First-principles data

## CrGa31Sb24As8 in Cm
r2SCAN+rVV10 results
shear modulus: 32 GPa
Young's modulus E: 82 GPa

## Li4Cu3Mn3Sn2O16 in Cm
r²SCAN results
shear modulus: 69 GPa
Young's modulus E: 180 GPa

## lead hafnium tin telluride (Pb7HfSn8Te16) in C2/m
r2SCAN+rVV10 results
shear modulus: 17 GPa
Young's modulus E: 45 GPa

## holmium tantalum nitride (HoTaN2) in P63/mmc
r²SCAN results
shear modulus: 182 GPa
Young's modulus E: 446 GPa

## manganese boride (Mn5B6) in Cmmm
GGA-PBEsol results
shear modulus: 184 GPa
Young's modulus E: 453 GPa

## scandium aluminum fluoride (ScAlF6) in Fm-3m
r²SCAN results
shear modulus: 57 GPa
Young's modulus E: 147 GPa

## Ho-In compound HoIn in Pm-3m
GGA-PBEsol results
shear modulus: 23 GPa
Young's modulus E: 62 GPa

## ruthenium molybdenum sulfide (RuMo7S16) in Amm2
r2SCAN+rVV10 results
shear modulus: 36 GPa
Young's modulus E: 88 GPa

## Pt-Ga compound Pt8Ga in I4/mmm
r²SCAN results
shear modulus: 65 GPa
Young's modulus E: 179 GPa

## Lu2Si2O7 in P43212
r²SCAN results
shear modulus: 82 GPa
Young's modulus E: 212 GPa
observed: Lu2Si2O7 (beta (type C), C2/m): Young's modulus = 198 GPa (ceramic, 300 K, nanoindentation)

## In2O(PO4) in P-1
r2SCAN+rVV10 results
shear modulus: 53 GPa
Young's modulus E: 137 GPa

## scandium titanium nitride (Sc5Ti3N8) in R-3m
r2SCAN+rVV10 results
shear modulus: 192 GPa
Young's modulus E: 458 GPa

## Mn6GeSi in P4/mmm
r²SCAN results
shear modulus: 93 GPa
Young's modulus E: 228 GPa

## sodium titanium oxide (Na4Ti5O12) in C2/m
r²SCAN results
shear modulus: 44 GPa
Young's modulus E: 110 GPa

## CaLaN4 in C2
r²SCAN results
shear modulus: 35 GPa
Young's modulus E: 93 GPa

## K-Ag compound KAg in R-3m
r²SCAN results
shear modulus: 3 GPa
Young's modulus E: 9 GPa